DFT results

crystal; symmetry; method; remark; result; experiment
monolayer bismuth oxychloride stacked on monolayer germanium diiodide; -; r²SCAN+rVV10 with HSE06 band edges; this method failed a lab check: barrier for holes; valence-band offset (GeI2 minus BiOCl) 1.95 eV; -
silica (101) (I-42d)/rhombohedral gallium oxide (0001) stack; -; r²SCAN+rVV10 with HSE06 band edges; -; "valence-band offset (SiO2 minus Ga2O3) -0.0478 eV; conduction-band offset (SiO2 minus Ga2O3) 3.14 eV"; "the interface of Ga2O3 with SiO2 (amorphous): conduction band offset 3.63 eV (SiO2's edge is the higher, film, PEALD SiO2 deposited at 300 °C, XPS); the interface of SiO2 with Ga2O3: valence band offset 1 eV (Ga2O3's edge is the higher, single crystal, SiO2 by PECVD, XPS Kraut method)"
LaSi; Cmcm; DFT (r2SCAN); -; average volume per atom 25.8 Å³/atom; LaSi (Pnma): volume 25.16 Å³/atom (diffraction)
trigonal silicon nitride (10-10) with a MAX-phase Ti2AlN (0001) overlayer; -; r²SCAN+rVV10 with HSE06 band edges; this method failed a lab check: a barrier's change between two metals on one substrate; "Schottky barrier to the conduction band 3.43 eV; Schottky barrier to the valence band 2.72 eV"; -
AuTl on amorphous SiO2; -; DFT (r2SCAN); a learned potential made the glass; "effective work function (EWF) 3.58 eV; electrode work function (WF) after interface cleavage 3.50 eV; unrelaxed work of separation 0.130 J m⁻²"; -
Pm-3m LaAlO3(110) on P21/m Bi2In4S9(100); -; r²SCAN+rVV10 with HSE06 band edges; -; "valence-band offset (LaAlO3 minus Bi2In4S9) -0.137 eV; conduction-band offset (LaAlO3 minus Bi2In4S9) 2.43 eV"; -
monolayer calcium hydroxide stacked on monolayer PtTeSe; -; r²SCAN+rVV10; -; "areal binding energy 12.8 meV Å⁻²; vdW gap width 2.35 Å; potential step due to the interface dipole -0.313 eV"; -
amorphous SiO2/HfO2 stack with an oxide layer whose cations are 75% tantalum and 25% magnesium; -; DFT (r2SCAN); a learned potential made the glass; "ΔV_th -0.148 V; thickness gain 2.89 Å; ΔE per cation vs. crystalline oxide 0.144 eV"; -
P-3m1 NiTe2(0001) on Pm-3m TmTl(111); -; r²SCAN+rVV10; -; "W_sep 1.94 J m⁻²; shortest interatomic distance across the interface 2.90 Å; Φ(NiTe2) − Φ(TmTl) 1.64 eV"; -
tetragonal barium trisulfide (100)/rock-salt magnesium oxide (100) stack, fit 2; -; r²SCAN+rVV10 with HSE06 band edges; -; "valence-band offset (BaS3 minus MgO) 0.748 eV; conduction-band offset (BaS3 minus MgO) -3.49 eV"; -
cubic hafnium oxide (111) with an orthorhombic ditungsten carbide (101) overlayer; -; r²SCAN+rVV10 with HSE06 band edges; this method failed a lab check: a barrier's change between two metals on one substrate; "Schottky barrier to the conduction band 1.74 eV; Schottky barrier to the valence band 3.69 eV"; -
hexagonal molybdenum ditelluride (0001) covered by orthorhombic barium carbonate (100), fit 2; -; r²SCAN+rVV10; -; "W_sep 0.292 J m⁻²; shortest interatomic distance across the interface 3.13 Å; interface dipole potential step ΔV -0.155 eV"; -
tetragonal tin monoxide (001) covered by rhombohedral magnesium cyanamide (01-12); -; r²SCAN+rVV10; -; "W_sep 0.254 J m⁻²; shortest interatomic distance across the interface 3.44 Å; interface dipole potential step ΔV 0.0368 eV"; -
film of nickel monoaluminide (110) on orthorhombic perovskite-structured lanthanum scandate (001); -; r²SCAN+rVV10; -; interfacial spacing d 1.98 Å; -
cubic strontium oxide (100) covered by hexagonal titanium (0001); -; r²SCAN+rVV10; -; "shortest interatomic distance across the interface 1.99 Å; interface dipole potential step ΔV 4.35 eV"; -
1:2 ordered perovskite barium magnesium niobate (11-20)/tetragonal manganese(II) fluoride (110) stack, fit 2; -; r²SCAN+rVV10 with HSE06 band edges; -; "valence-band offset (Ba3MgNb2O9 minus MnF2) -0.608 eV; conduction-band offset (Ba3MgNb2O9 minus MnF2) -1.17 eV"; -
monoclinic yttrium orthosilicate (20-1)/monoclinic niobium pentoxide (001) stack; -; r²SCAN+rVV10 with HSE06 band edges; -; "valence-band offset (Y2SiO5 minus Nb2O5) 0.0569 eV; conduction-band offset (Y2SiO5 minus Nb2O5) 2.51 eV"; -
film of nickel (111) on Sr-terminated orthorhombic perovskite-structured strontium zirconate (101); -; r²SCAN+rVV10 with HSE06 band edges; -; Schottky barrier to the conduction band 2.05 eV; -
cubic titanium nitride (100) covered by rhombohedral arsenic (0001); -; r²SCAN+rVV10; -; "W_sep 0.923 J m⁻²; shortest interatomic distance across the interface 2.66 Å; Φ(As) − Φ(TiN) 1.93 eV"; -
Gd3Si5 on CdTe(001); -; r²SCAN with HSE06 band edges; "this method failed a lab check: a barrier's change between two contacts on one III–V crystal; this method failed a lab check: a barrier's change between two nitrides or other such compounds on Si or Ge; 4f levels left out"; "Schottky barrier to the conduction band -0.0388 eV; Schottky barrier to the valence band 1.28 eV"; -
orthorhombic antimony trisulfide (100) covered by c-BN (110); -; r²SCAN+rVV10; -; "W_sep 0.394 J m⁻²; shortest interatomic distance across the interface 2.07 Å; interface dipole potential step ΔV 0.758 eV"; -
MgPt/alumina; -; DFT (r2SCAN); "a learned potential made the glass; this method failed a lab check: effective work function on HfO₂"; effective work function (EWF) 3.79 eV; -
orthorhombic dicalcium silicate (100) covered by cubic xenon (110); -; r²SCAN+rVV10; -; "W_sep 0.171 J m⁻²; shortest interatomic distance across the interface 3.37 Å; interface dipole potential step ΔV -0.0169 eV"; -
rhombohedral RbTbSe2 (10-14) covered by orthorhombic Ag3Sn (100); -; r²SCAN+rVV10; -; "shortest interatomic distance across the interface 2.73 Å; interface dipole potential step ΔV 1.23 eV"; -
orthorhombic palladium tetrafluoride (100)/cubic magnesium aluminate (111) stack; -; r²SCAN+rVV10 with HSE06 band edges; -; "valence-band offset (PdF4 minus MgAl2O4) -0.407 eV; conduction-band offset (PdF4 minus MgAl2O4) -4.72 eV"; -
Pm-3m FeRh(110) on R3m GeTe(11-20); -; r²SCAN+rVV10 with HSE06 band edges; this method failed a lab check: a barrier's change between two metals on one substrate; Schottky barrier to the conduction band 0.366 eV; -
ScTiSb; P4/nmm; DFT (r2SCAN); -; E_form -0.81 eV per atom; -
NaTa0.75Sb0.25O3/lanthanum aluminate on NdGaO3(001); -; a dielectric-dependent hybrid with spin–orbit coupling; this method failed a lab check: barrier for electrons; conduction-band offset (LaAlO3 minus NaTa0.75Sb0.25O3) 0.988 eV; -
tetragonal Ba3TiS5 (001)/orthorhombic PtGeSe (010) stack; -; r²SCAN+rVV10 with HSE06 band edges; -; "valence-band offset (Ba3TiS5 minus PtGeSe) -0.0680 eV; conduction-band offset (Ba3TiS5 minus PtGeSe) 1.24 eV"; -
rhombohedral Y6WO12 (10-11) covered by fcc aluminum (111); -; r²SCAN+rVV10; this method failed a lab check: work of separation; W_sep 1.38 J m⁻²; -
film of titanium nitride (001) on indium oxide (01−12) (corundum type); -; r²SCAN+rVV10 with HSE06 band edges; -; Schottky barrier to the conduction band -0.776 eV; -
orthorhombic AlGaN2 (100) [wurtzite (11-20)]/c-BN (110) stack; -; r²SCAN+rVV10 with HSE06 band edges; -; "valence-band offset (AlGaN2 minus BN) 0.271 eV; conduction-band offset (AlGaN2 minus BN) -1.13 eV"; -